- NbNiAl2 (space group P4/mmm), (110) surface, 6.0 Å film: r2SCAN E_vac − E_F 4.5 eV
- orthorhombic Pb2SSe (space group Pmmm): PBEsol calculated energy gap between occupied and unoccupied states 0.127 eV, calculated largest eigenvalue gap in the neighborhood of the Fermi level 0.352 eV [expt.: PbS0.5Se0.5 (alloy, Fm-3m): band gap 0.33 eV (300 K)]
- LaIrRhAs2 (space group Cmme), P substituting for As (4-fold site), 1 in 12: r2SCAN DOS within ~0.4 eV of E_F 0.555 states/eV per atom
- orthorhombic Cu2ZnGeSe4 (space group Fmm2): AK13 median photon energy of the optical transitions 3.908 eV
- rhombohedral Ga3Al2N2As3 (space group R3m), (11-20) surface, 7.3 Å slab: HSE06 (remark: doubtful: it includes the strain energy of another functional's geometry) surface energy 0.1 J/m2
- ZrNb2Mo2, film with its surfaces parallel to the (001) planes, ~9 Å thick, indexed on the ordered crystal's axes: HSE06 calculated electronic band gap 0.0 eV
- Ca2CdO3 (space group Immm): r2SCAN enthalpy of formation -2.6 eV/atom
- tetragonal Ta3Mo2Cr3N4 (space group P4mm), neutral Mo monovacancy (V_{Mo}) (site 1 of 2), 48-atom cell, chemical potentials of the pure elements: PBEsol defect formation energy 3.6 eV
- ZrTaW2C4 (space group P21/m): SevenNet-0 (machine-learned potential) enthalpy of formation -0.4 eV/atom
- tetragonal HfZr2Ga2 (space group P4/mbm), (100) surface, 10.8 Å slab: r2SCAN surface energy 2.2 J/m2
- Cd3HgTe4 (space group P3m1), neutral Cd vacancy (site 3 of 3), 32-atom cell: LDA (remark: doubtful: the moment doesn't fit the electron count, so bands are partly filled on this k-mesh) total spin moment m_s of the cell 0.519 μB, maximum local spin moment 0.113 μB
- cubic VIrCoAl (space group F-43m), neutral antisite Ir on the Al sublattice (Ir_{Al}), 32-atom supercell: PBEsol DOS within ~0.4 eV of E_F 0.786 states/eV per atom, spin polarization ratio near the Fermi energy 35.23 %, total spin moment m_s of the cell 12.06 μB, maximum local spin moment 1.217 μB
- monoclinic Zr2PtGe2 (space group C2/m): vdW-DF-cx (remark: doubtful: it includes the strain energy of another functional's geometry) enthalpy of formation -0.9 eV/atom
- monoclinic Cd2MnSbO6 (space group C2/m), substitutional Bi on the Cd site (Bi_{Cd}), 1 out of 8: r2SCAN (remark: not the ground state) total spin moment m_s of the cell 17 μB, maximum local spin moment 3.818 μB
- LaYAl2 (space group P4/mmm): PET-MAD-S 1.6 (machine-learned potential) C44 47.08 GPa, Poisson's ratio (Voigt–Reuss–Hill average) 0.293, aggregate compressional wave velocity V_P 4.334 km/s, polycrystalline shear wave velocity 2.345 km/s, Debye temperature Θ_D from the average sound velocity 264.5 K
- hexagonal MgZnGa (space group P-6m2), substitutional In on the Zn site (In_{Zn}), 1 out of 12: vdW-DF2 DOS within ~0.4 eV of E_F 0.284 states/eV per atom
- hexagonal Ru2B3 (space group P6_3/mmc), substitutional Ga on the B site (Ga_{B}) (3-fold site), Ga doping level: 16.7%: PBEsol DOS within ~0.4 eV of E_F 0.308 states/eV per atom
- monoclinic In3Ga2P2As3 (space group Cm), (010) surface, 4.1 Å slab: HSE06 surface energy 0.5 J/m2
- hexagonal Sr8Cu7Pd (space group P-6m2), long dopant–dopant distance: r2SCAN (remark: doubtful) defect–defect interaction energy (negative if attractive) 0.086 eV
- tetragonal Ba3Ti2O6 (space group I4/mmm), substitutional Cd on the Ti site (Cd_{Ti}), 1 out of 6: r2SCAN+SOC (remark: doubtful: it includes the strain energy of another functional's geometry) substitution energy 2.9 eV
- monoclinic SrSO3 (space group P2_1/m), (010) surface, 5.3 Å slab: PBEsol VBM depth below vacuum 5.9 eV
- monoclinic Ta2MoGe2Si4 (space group C2): HSE12s DOS within ~0.4 eV of E_F 0.244 states/eV per atom
- PbReF6 (space group R-3), neutral Re interstitial, 32-atom cell: r2SCAN (remark: doubtful) maximum host-atom displacement Δr_max 1.941 angstrom
- Cr3Si-type Nb3Pt: PBEsol V/N 17 Å³ per atom [expt.: volume 17.13 Å³/atom (diffraction)]